DFT results

| crystal | symmetry | system | functional | remark | result | experiment |
|---|---|---|---|---|---|---|
| ZnMgSi2O6 | Cm, No. 8 | +1.5% biaxial strain in the (100) plane | PET-OMAD-S (machine-learned potential) | - | volume per atom 10 Å³ per atom | - |
| ZrTiO4 | I-4m2 | -3% biaxial strain in the (001) plane | DFT (PBEsol) | - | unit-cell parameter a 3.769 Å; unit-cell edge length c 10.58 Å; theoretical density 4.486 g/cm^3; average distance from each atom to its closest neighbor 1.964 Å; shortest Ti–X distance (X in the first shell) 1.934 Å; largest Ti–ligand distance in the first coordination shell 1.995 Å | unstrained ZrTiO4 (orthorhombic, Pbcn): density = 5.06 g/cm³ |
| AlScSiO | R-3m, No. 166 | - | SevenNet-l3i5 (machine-learned potential) | - | frequency of the lowest Γ-point optical mode (negative values denote imaginary frequencies) -119.5 cm⁻¹ | - |
| SnSi2O6 | C2 | +2.4% biaxial strain in the (100) plane | revPBE+D3(BJ) | - | effective mass of electrons 0.59 m0 | - |
| Li3PS4 | I-42m | -1% uniaxial strain along [110] | HSE06@PBE | - | computed minimum direct band gap 4.013 eV | - |
| AgInO3 | R3m | - | revPBE | - | electronic density of states near the Fermi level (within about 0.2 eV) 0.280 states/eV per atom | - |
| zinc-blende indium nitride | - | - | PBE+D3(BJ) | without LO-TO splitting | highest phonon wavenumber at q = 0 (without LO–TO splitting) 450 cm⁻¹ | InN (F-43m): highest zone-centre phonon = 457 cm⁻¹ (film, Raman scattering) |
| CuPt-ordered In0.5Ga0.5P | - | +0.75% biaxial strain in the (0001) plane | DFT (PBE) | - | volume per atom 24 Å³ per atom | - |
| Zn3MgCa2O6 | R3, No. 146 | -2% biaxial strain in the (0001) plane | DFT (PBE) | - | volume per atom 14 Å³ per atom | - |
| InMn2B2 | Cmmm, No. 65 | - | PET-OMat-S (machine-learned potential) | without LO-TO splitting | highest phonon wavenumber at q = 0 (without LO–TO splitting) 882 cm⁻¹ | - |
| AlGaPSb | Pmm2, No. 25 | - | DFT (PBE) | - | frequency of the lowest Γ-point optical mode (negative values denote imaginary frequencies) 76.02 cm⁻¹ | - |
| Pt2NCl | P4_2, No. 77 | +1% biaxial strain in the (001) plane | PET-OMat-S (machine-learned potential) | - | ΔE vs. the undeformed cell 1.552 meV atom⁻¹; direction-averaged in-plane stress σip (positive for tension) 1.137 GPa | - |
| Ni3Pt3Fe2 | Cmmm, No. 65 | at 5 GPa | DFT (PBE) | - | electronic density of states near the Fermi level (within about 0.2 eV) 0.830 states/eV per atom; spin polarization ratio near the Fermi energy -55.21 %; maximum spin magnetic moment on a single atom 3.078 Bohr magnetons | - |
| SnZrPb2O6 | Pmm2, No. 25 | +1% biaxial strain in the (001) plane | DFT (PBE) | - | volume per atom 15 Å³ per atom | - |
| Ni5PtFeMn | P4/mmm, No. 123 | -1% biaxial strain in the (100) plane | DFT (PBEsol) | - | unit-cell edge length c 7.032 Å; theoretical density 10.99 g/cm^3; average distance from each atom to its closest neighbor 2.482 Å; shortest Mn–X distance (X in the first shell) 2.469 Å; largest Mn–ligand distance in the first coordination shell 2.538 Å; lattice strain perpendicular to the (100) planes 1.122 % | - |
| Al8P2As3Sb3 | P3m1, No. 156 | -2.4% uniaxial strain along [0001] | r2SCAN meta-GGA | - | volume per atom 24 Å³ per atom | - |
| MnFePt6 | P4/mmm | - | optB86b-vdW | - | volume per atom 15 Å³ per atom | - |
| PdSe (palladium(II) selenide) | P4_2/m, No. 84 | -3.6% uniaxial strain along [110] | DFT (PBEsol) | - | computed band gap 0.0 eV | PdSe (B34, P42/m): band gap = 0.2 eV (polycrystal, thermal gap, n-type) |
| Mo2NbTi | P2/m, No. 10 | - | SevenNet-l3i5 (machine-learned potential) | - | B0 178 GPa | - |
| erniggliite (Tl2As2SnS6) | - | - | DFT-LDA | - | effective mass of electrons 0.42 m0 | - |
| MgCdZnO3 | P3m1 | - | PBE0 | - | computed minimum direct band gap 3.231 eV | - |
| ZnCdMg2O4 | P4/mmm, No. 123 | -2% biaxial strain in the (110) plane | DFT (PBEsol) | - | ΔE vs. the undeformed cell 8.499 meV atom⁻¹; direction-averaged in-plane stress σip (positive for tension) -6.265 GPa | - |
| InSn | Imma, No. 74 | - | DFT (PBEsol) | doubtful: the k-mesh, or the interpolation on it, may be too coarse | electronic density of states near the Fermi level (within about 0.4 eV) 0.486 states/eV per atom; total energy with respect to the C2/m-ordered phase 4.098 meV atom⁻¹ | - |
| ordered Zr0.25Hf0.75O2 | P-4m2, No. 115 | - | DFT (PBE) | - | computed minimum direct band gap 4.161 eV | - |